Calculated properties

Task: estimate the DFT-PBEsol result for LiCdInTeSe2 (P1).
Answer: hole mass (harmonic mean over directions) 0.335 m_e, shear modulus (Hill average) 12.96 GPa, Young's modulus (Hill average) 34.43 GPa, highest zone-centre vibration of the computed cell 382.3 cm⁻¹, energy of mixing from LiCdInSe3 and LiCdInTe3 in the Cm structure -1.030 meV/atom and Poisson's ratio (Hill average) 0.329

Task: estimate the DFT-r2SCAN result for a Te-for-P substitution (TeP) in TiNi4P2 (titanium nickel phosphide) (P42/mnm) (1 in 8).
Answer: density of states within about 0.4 eV of the Fermi level 0.733 states/eV per atom

Q: What does DFT-PBEsol give for La2NiPtPd4B (I4mm)?
A: The density of states within about 0.4 eV of the Fermi level is 0.380 states/eV per atom and the energy of mixing from La2Pt2Pd4B and La2Ni2Pd4B in the I4/mmm structure is 3.310 meV/atom.

Q: What does DFT-PBEsol give for Ni3PtPd3Al (C2/c)?
A: The spin polarisation near the Fermi level is -33.48 %, the largest spin moment on one atom is 0.537 μB and the energy of mixing from Pt4Pd3Al and Ni4Pd3Al in the I4/mmm structure is -3.963 meV/atom.

Task: estimate the DFT-HSE06 result for a (0001) slab of Co-Pd compound CoPd (about 8 Å thick ({111} on the underlying cubic axes), with Ag for the outermost Pd).
Answer: theoretical band gap 0.00 eV

Q: What does vdW-DF-cx give for Pd substituting for Ru (site 3 of 4) in Ti2NbRu3 (P4/mmm) (16.7% Pd)?
A: The density of states within about 0.4 eV of the Fermi level is 0.868 states/eV per atom.

Task: estimate the DSH result for an In-for-B substitution (InB) in zinc-blende boron monophosphide (1 in 27).
Answer: theoretical widest gap near the Fermi level 1.735 eV and theoretical gap between filled and empty levels 1.735 eV
In the lab, undoped BP (F-43m) shows a band gap of 2.0 eV (300 K).

Task: estimate the optB88-vdW result for a (100) film of Ca2AlF8 (about 13 Å thick (on the ordered crystal's own axes)).
Answer: work function 7.80 eV